First-principles data

Cr3Mn3Zn2C2 in P4mm | DFT (PBEsol) | density of states within about 0.2 eV of the Fermi level 1.104 states/eV per atom | spin polarisation near the Fermi level -14.73 % | largest spin moment on one atom 1.469 μB
trigonal PbWS₃Se in P3m1, #156, pressure: 3 GPa | DFT (PBE) | density of states within about 0.2 eV of the Fermi level 0.589 states/eV per atom
MgZr11Si8 in P4/m | DFT (PBE) | volume 18.6 Å³/atom
orthorhombic In₂AlP₂As in Imm2, #44, fixed In₂GaP₂As cell | DFT (PBE) | electron effective mass 0.09 m_e
cubic Pb₂ZrTaO₆ in Fm3̄m, #225 | MACE-MPA-0 (machine-learned potential) | volume 14.3 Å³/atom
cubic ordered BaZr₀.₅Ti₀.₅O₃ in Fm3̄m, #225, -2% (001) biaxial strain | HSE03 | calculated band gap 3.68 eV [measured: unstrained BaZr0.5Ti0.5O3 (alloy, Pm-3m): band gap = 3.3 eV (diffuse reflectance)]
tetragonal Mo₂Ga₃ in P4/m, #83, fixed Ta₂Ga₃ cell | DFT (PBEsol) | mean distance to the nearest neighbour 2.554 Å | mean distance from the Mo site to its 12 nearest neighbours 2.846 Å
wurtzite gallium antimonide in P6₃mc, #186, -2.4% [112̄0] uniaxial strain | SevenNet-l3i5 (machine-learned potential) (remark: without LO-TO splitting) | highest zone-center phonon 178 cm-1 [measured: GaSb (F-43m): highest zone-centre phonon = 226 cm⁻¹ (by Raman scattering, on a bulk sample)]
rhombohedral CdPbSSe in R3m, #160, +2% equibiaxial strain in (101̄0), other strain components zero | HSE06@PBE | calculated smallest direct gap 1.425 eV
tetragonal SrSnO₂ in P4mm, #99 | r2SCAN+rVV10 | formation energy -2.16 eV/atom
monoclinic ordered Mg₀.₁₂₅Cd₀.₅Zn₀.₃₇₅O in Pm, #6, -2.4% [001] uniaxial strain | DFT-LDA | volume 13.2 Å³/atom
C15 NaPt2 in Fd-3m | r2SCAN meta-GGA (remark: doubtful) | density of states within about 0.2 eV of the Fermi level 0.373 states/eV per atom
YNb in Pm-3m | PET-OMAD-S (machine-learned potential) | volume 22.4 Å³/atom
rhombohedral Li₄MnCo₃O₈ in R3̄m, #166 | DFT-LDA | largest spin moment on one atom 2.244 μB
B2 CoFe in Pm-3m | DFT (PBE) | magnetic moment 2.18 μB/atom [measured: saturation moment per atom = 2.35 μB (CuZn type, 0 K, ordered state)]
rhombohedral Li₂SbNbO₆ in R3̄, #148 | DFT (PBE) | volume 10.8 Å³/atom
monoclinic GeSi₂O₆ in C2, #5, -2.4% [100] uniaxial strain | PBE+D3(BJ) (remark: doubtful) | hole mass (harmonic mean over directions) 3.491 m_e
InCu7O4 in C2/m | DFT (PBEsol) | shortest distance from O to its first shell of neighbours 1.819 Å | longest distance from O to its first shell of neighbours 1.847 Å
tetragonal Cr₄MnFeB₄ in P4/m, #83 | DFT (PBEsol) | volume 8.5 Å³/atom
MgHgZn3S5 in R3m | PET-MAD-S 1.6 (machine-learned potential) | bulk modulus 66 GPa
HfZrSiGeTe8, sheet, +2% uniaxial strain along a shortest lattice vector, other dimensions held | r2SCAN meta-GGA | electron effective mass 0.30 m_e
hexagonal Al₂NBr in P6̄m2, #187 | DFT-LDA | calculated band gap 0.00 eV
hexagonal CdIn₂GeO₆ in P6̄m2, #187 | DFT-LDA | density 6.686 g/cm³ | mean distance to the nearest neighbour 1.978 Å | lattice constant a 3.462 Å | lattice constant c 12.22 Å | mean distance from the Cd site to its 5 nearest neighbours 2.164 Å
orthorhombic YSc₃InN₅ in Imm2, #44 | SCAN | hole mass (harmonic mean over directions) 0.458 m_e
tetragonal ordered Ta₂Mo₀.₅W₀.₅Co in P4/mmm, #123, +2.25% (110) biaxial strain | DFT (PBEsol) | magnetic moment 0.24 μB/atom
trigonal MgPbN₂ in P3m1, #156, pressure: 12 GPa | DFT (PBEsol) | lowest optical phonon at the zone centre (negative if imaginary) 84.78 cm⁻¹
sulvanite-type copper tantalum selenide in P4̄3m, #215, +2.4% [111] uniaxial strain | LDA+U | volume 21.4 Å³/atom
CrMnPGe in Cm | DFT (PBEsol) (remark: doubtful) | density of states within about 0.4 eV of the Fermi level 0.745 states/eV per atom | largest spin moment on one atom 1.532 μB
tetragonal CaOsO₃ in I4/mcm, #140 | DFT-LDA | volume 11.2 Å³/atom
rock salt silver bromide, +1% equibiaxial strain in (111), other strain components zero | DFT (PBEsol) | calculated band gap 0.50 eV [measured: unstrained AgBr (Fm-3m): band gap = 2.5 eV (powder, UV-vis diffuse reflectance)]
tetragonal ordered Ge₀.₅Si₀.₅O₂ in I4̄m2, #119, fixed SnSiO₄ cell | DFT-LDA | electron effective mass 0.28 m_e
trigonal MgMnO₂ in P3m1, #156 | HSE06 hybrid DFT | magnetic moment 1.25 μB/atom